First-principles data

optB88-vdW run on hexagonal niobium sulfide NbS (P6̄m2), +2.25% (0001) biaxial strain, out-of-plane dimension fixed finished: electronic density of states near the Fermi level (within about 0.2 eV) = 0.705 states/eV per atom, mean Fermi speed = 5.054 10⁵ m/s, energy relative to the unstrained structure = 18.54 meV per atom, mean biaxial stress (tension positive) = 7.607 GPa
MACE-MPA-0 (machine-learned potential) run on ZrTa4Mo (Amm2) finished: atomic volume = 18 Å3/atom
r2SCAN meta-GGA run on rhombohedral lithium silver lead chloride LiAgPb₂Cl₆ (R3) finished: onset of the high-absorption region (α ≥ 10/μm) = 3.925 eV, optical reflectivity at a wavelength of 589 nm = 12.79 %, n(589 nm) = 2.114, optical constant k at λ = 589 nm = 0.000, n(193 nm) = 1.869, optical constant k at λ = 193 nm = 1.394
rMS-RPBEl run on tetragonal gold silver antimonide Au₂AgSb (P4/mmm) (remark: doubtful) finished: electronic density of states near the Fermi level (within about 0.2 eV) = 0.371 states/eV per atom
HSE06 hybrid DFT run on tetragonal calcium zirconium oxide CaZrO₃ (P4/mbm) finished: atomic volume = 13 Å3/atom; vs experiment: CaZrO3 (Pm-3m): volume = 12.99 Å³/atom (diffraction)
DFT (PBEsol) run on orthorhombic sodium palladium sulfide Na₂PdS₂ (Cmc2₁) finished: electron effective mass = 0.65 m0
r2SCAN meta-GGA run on orthorhombic Ta-Ti-Co compound TaTi₃Co₁₂ (Immm) (remark: doubtful) finished: longest Ti bond length in the first coordination shell = 2.605 Å
PET-OMAD-S+D3(BJ) (machine-learned potential) run on orthorhombic Sr₂GeO₄ (Fddd), [100] axis strained uniaxially by +1.6% finished: atomic volume = 16 Å3/atom